Calculated properties

tetragonal MnNdSiH (space group P4/nmm, tetragonal)
functional: r2SCAN
remark: 4f moments left out
largest atomic moment: 3.52 μB
magnetisation: 0.00 T
size of the spin polarisation at Fermi level: 0.0 %
lead of parallel spins over the best other order: -219 meV per magnetic atom

RbFeZnAs2 (space group I-4m2)
functional: r2SCANh
largest atomic moment: 3.47 μB
magnetisation: 0.00 T

orthorhombic Rh$_{3}$VGe$_{2}$ (space group Pmc2$_{1}$, orthorhombic)
functional: r2SCAN
largest atomic moment: 1.97 μB
magnetisation: 0.36 T
size of the spin polarisation at Fermi level: 21 %
lead of parallel spins over the best other order: 3 meV per magnetic atom

EuBrCl (space group Pnma)
functional: r2SCAN
largest atomic moment: 6.89 μB
magnetisation: 1.01 T
lead of parallel spins over the best other order: 1 meV per magnetic atom

hexagonal Be$_{2}$Ru$_{3}$Lu (space group P6/mmm, hexagonal)
functional: r2SCAN
largest atomic moment: 0.73 μB
magnetisation: 0.00 T
size of the spin polarisation at Fermi level: 0.0 %
lead of parallel spins over the best other order: -1.6 meV per magnetic atom

tetragonal Co$_{2}$CsO$_{4}$ (space group I4/mmm, tetragonal)
functional: r2SCAN+U
largest atomic moment: 2.40 μB
magnetisation: 0.00 T
size of the spin polarisation at Fermi level: 0.0 %

FeKBr4 (space group #82)
functional: r2SCAN+U
largest atomic moment: 3.89 μB
magnetisation: 0.00 T
lead of parallel spins over the best other order: -1 meV per magnetic atom

tetragonal AuHo$_{2}$ (space group I4/mmm, tetragonal)
functional: r2SCAN
remark: 4f moments left out; the magnetic order is undecided
largest atomic moment: 0.21 μB
magnetisation: 0.00 T
size of the spin polarisation at Fermi level: 0.0 %
lead of parallel spins over the best other order: -4 meV per magnetic atom

MgFeO2 (space group P-1)
functional: r2SCAN+U
largest atomic moment: 3.47 μB
magnetisation: 0.60 T
lead of parallel spins over the best other order: -24 meV per magnetic atom

orthorhombic TiYF$_{6}$ (space group Immm, orthorhombic)
functional: r2SCAN+U
largest atomic moment: 0.73 μB
magnetisation: 0.08 T
lead of parallel spins over the best other order: 0.0 meV per magnetic atom

rhombohedral Ce$_{2}$N (space group R$\bar{3}$m, rhombohedral)
functional: r2SCAN
largest atomic moment: 0.96 μB
magnetisation: 0.00 T
size of the spin polarisation at Fermi level: 0.0 %
lead of parallel spins over the best other order: -7 meV per magnetic atom

Ba2Co2O5 (space group P21/c)
functional: r2SCAN+U
largest atomic moment: 2.64 μB
magnetisation: 0.00 T
lead of parallel spins over the best other order: -201.8 meV per magnetic atom

cubic Be$_{2}$Ni$_{21}$B$_{6}$ (space group Fm$\bar{3}$m, cubic)
functional: r2SCAN
remark: the magnetic order is undecided
largest atomic moment: 0.68 μB
magnetisation: 0.10 T
size of the spin polarisation at Fermi level: 32 %

L12 Pt$_{3}$Ni (space group Pm$\bar{3}$m, cubic)
functional: PBEsol
remark: the magnetic order is undecided
largest atomic moment: 0.64 μB
magnetisation: 0.21 T
size of the spin polarisation at Fermi level: 52 %
lead of parallel spins over the best other order: 4 meV per magnetic atom

monoclinic MoIBr$_{3}$ (space group P2/m, monoclinic)
functional: r2SCAN+rVV10
largest atomic moment: 1.96 μB
magnetisation: 0.00 T
lead of parallel spins over the best other order: -153 meV per magnetic atom

monoclinic NiCs$_{2}$I$_{4}$ (space group P2$_{1}$/m, monoclinic)
functional: r2SCAN+rVV10
largest atomic moment: 1.45 μB
magnetisation: 0.00 T
lead of parallel spins over the best other order: -12 meV per magnetic atom

monoclinic MnCuF$_{4}$ (space group P2$_{1}$, monoclinic)
functional: r2SCAN+U
largest atomic moment: 4.24 μB
magnetisation: 0.69 T
lead of parallel spins over the best other order: -41 meV per magnetic atom

Ag2FeNbO6 (space group R3)
functional: PBE
largest atomic moment: 2.03 μB
magnetisation: 0.00 T
lead of parallel spins over the best other order: -18 meV per magnetic atom

NaCo4S4 (space group I4/m)
functional: r2SCAN
largest atomic moment: 1.96 μB
magnetisation: 0.00 T
size of the spin polarisation at Fermi level: 0.0 %
lead of parallel spins over the best other order: -63 meV per magnetic atom

monoclinic sodium nickel dioxide (space group P2/c, monoclinic)
functional: r2SCAN+U
largest atomic moment: 1.67 μB
magnetisation: 0.00 T
lead of parallel spins over the best other order: -1.4 meV per magnetic atom
observed: NaNiO2 (monoclinic Jahn-Teller distorted layered structure, C2/m): ordered moment 1 μB (powder, for Ni, neutron diffraction)

Li3Fe4MoO8 (space group C2/m)
functional: r2SCAN+U
remark: the magnetic order is undecided
largest atomic moment: 3.97 μB
magnetisation: 0.08 T
lead of parallel spins over the best other order: -17 meV per magnetic atom

triclinic Co$_{2}$SbO$_{5}$ (space group P1, triclinic)
functional: r2SCAN+U
largest atomic moment: 2.70 μB
magnetisation: 0.00 T
lead of parallel spins over the best other order: -83 meV per magnetic atom

orthorhombic Ni$_{4}$Cs$_{5}$O$_{9}$ (space group Immm, orthorhombic)
functional: r2SCAN
remark: the magnetic order is undecided
largest atomic moment: 0.90 μB
magnetisation: 0.14 T
size of the spin polarisation at Fermi level: 100 %
lead of parallel spins over the best other order: 0.0 meV per magnetic atom

hexagonal caesium copper trichloride (space group P6$_{1}$22, hexagonal)
functional: r2SCAN
largest atomic moment: 0.58 μB
magnetisation: 0.00 T
lead of parallel spins over the best other order: -2 meV per magnetic atom
observed: ordered moment 0.58 μB (hexagonal, for Cu, 4.2 K)